ordered Ba₀.₂₅Sr₀.₅Ca₀.₂₅S (Cmmm) / r²SCAN / ΔEf -2.45 eV/atom
ordered Ga₀.₅Al₀.₂₅In₀.₂₅As₀.₇₅Sb₀.₂₅ (Cm), (100)-plane biaxial strain: +2% / GW (G0W0 from HSE06) / calculated VBM–CBM gap 0.86 eV
NaBSiS₄ (I4̄) / r²SCAN / directionally averaged hole effective mass (harmonic mean) 0.722 m₀
ordered In₀.₂Ga₀.₈As₀.₈Sb₀.₂ (Imm2) / GGA-PBEsol (remark: without LO-TO splitting) / maximum zone-center phonon frequency (no LO-TO splitting) 257 cm^-1
BNbO₄ (F4̄3m) / r2SCAN+D3(BJ)-ATM / ΔEf -2.62 eV/atom
ordered Zn₀.₅Cd₀.₅Se₀.₂₅S₀.₅Te₀.₂₅ (Cm) / SOGGA / directionally averaged hole effective mass (harmonic mean) 0.210 m₀
TiTa₂NbC₄ (Pmm2) / HSE / V/N 10.8 Å³ per atom
Sc₂WN₄ (Fddd) / optB88-vdW (remark: doubtful: it includes the strain energy of another functional's geometry) / ΔEf -1.34 eV/atom
CdGa₂S₄ (P4̄2m) / N12 / V/N 22.2 Å³ per atom; vs expt.: CdGa2S4 (I-4): volume = 22.37 Å³/atom (diffraction)
ordered Hg₀.₇₅Zn₀.₂₅S₀.₅Te₀.₅ (Pmm2) / r²SCAN / cell parameter a 4.307 Å / unit cell dimension b 4.368 Å / lattice parameter c 12.22 Å / mass density 7.127 g/cm3 / average nearest-neighbor distance ⟨dNN⟩ 2.610 Å / shortest center-to-vertex distance in the S coordination polyhedron 2.432 Å
WNb (P2₁/m) / DFT-LDA / mean density of states in a window of roughly ±0.2 eV centred on EF 0.659 states/eV per atom / average Fermi velocity 6.230 10⁵ m/s
VMn₂ (I4/mmm) / GGA-PBEsol / single-crystal elastic constant C13 168.7 GPa / single-crystal elastic constant C33 480.9 GPa / single-crystal elastic constant C44 100.6 GPa / VRH Poisson's ratio 0.307 / isotropic aggregate VP 7.387 km s⁻¹ / transverse elastic wave velocity in the polycrystal 3.902 km s⁻¹